DFT results

| crystal | symmetry | case | method | remark | result | measured |
|---|---|---|---|---|---|---|
| Zr3AlN | Cmcm | axes a < c < b | DFT-r2SCAN | - | lattice constant a 3.370 Å; lattice constant b 11.546 Å; lattice constant c 8.992 Å | a = 3.369, b = 11.498, c = 8.982 Å (single crystal, single-crystal X-ray diffraction, on the paper's own axes) |
| gas-phase dissociative ionization e⁻ + Si(iPr)3 → Si(iPr)2 + iPr⁺ + 2 e⁻ | - | - | ωB97M-V//ωB97X-D3(BJ) | not checked against measurements | thermochemical threshold energy at 0 K 9.47 eV | - |